Simulation summary

CsMgCl3, (11-20) film, about 7 Å thick (on the ordered crystal's own axes) by PBEsol+D3(BJ) => computed band gap E_g 4.78 eV
2H delafossite silver cobalt oxide (11-20) surface, 4.3 Å thick film by r2SCAN (remark: doubtful: so small a gap may close between the k-points) => computed band gap E_g 0.08 eV
Ni8SnGeSi6 (Amm2) by LDA => computed band gap E_g 0.00 eV
tetragonal Zn2SO (1 1 0) surface (P4/mmm, No. 123), 9.5 Å thick film by r2SCAN => computed band gap E_g 1.07 eV [lab value: ZnO0.5S0.5 (alloy): band gap 2.6 eV (film)]
CdHgS2 (R3m), (11-20) surface, 4.1 Å film by PBE => computed band gap E_g 1.69 eV
hexagonal Ga2TeSe (P6_3mc, No. 186), two-dimensional (2D) nanosheet, 1 ML by PBE+D3 => computed band gap E_g 1.30 eV [lab value: GaTe0.5Se0.5 (alloy, monoclinic, C2/m): band gap 1.8 eV (nanostructure, photoluminescence)]
trigonal SnO2 (tin dioxide) (P3_221, No. 154), (0001) surface plane, 6.3 Å thick film by PBE+D3 => computed band gap E_g 1.37 eV [lab value: bulk SnO2 (P42/mnm): band gap 3.6 eV (0 K)]
MoGe2 (Pnma), (001) surface, 8.5 Å film by PBEsol => computed band gap E_g 0.00 eV [lab value: bulk MoGe2 (phase not stated): band gap 0 eV (metallic, no gap)]
Sn3GeS4Se4, two-dimensional (2D) nanosheet by HSE06@PBE => computed band gap E_g 1.22 eV
orthorhombic MnFeGaBi (1 0 0) surface (Pmn2_1, No. 31), 6.2 Å thick film by PBE => computed band gap E_g 0.00 eV
β-SnF2 (P212121) by HSE06@PBE => computed band gap E_g 4.11 eV
fluorite CdF2 (Fm-3m), (110) surface, 7.7 Å film by HSE06@PBE => computed band gap E_g 4.86 eV [lab value: bulk CdF2 (Fm-3m): band gap 8.0 eV (approximate)]
monoclinic GaAl2 (0 0 1) surface (C2/c, No. 15), 9.2 Å thick film by PBEsol => computed band gap E_g 0.00 eV
rock-salt rubidium hydride by PBE => computed band gap E_g 2.89 eV [lab value: optical gap 4.91 eV (at an unstated temperature, by optical transmission)]
SrSi2 (strontium disilicide), slab cut parallel to the (001) plane, thickness: approx. 8 Å by HSE06 => computed band gap E_g 0.00 eV
hexagonal diamond silicon (0001) surface (P6_3/mmc, No. 194), slab thickness 12.7 Å, H-passivated by HSE06 => computed band gap E_g 1.38 eV [lab value: bulk Si (4-layer polytype, P63/mmc): band gap 1.2 eV (optical transmission)]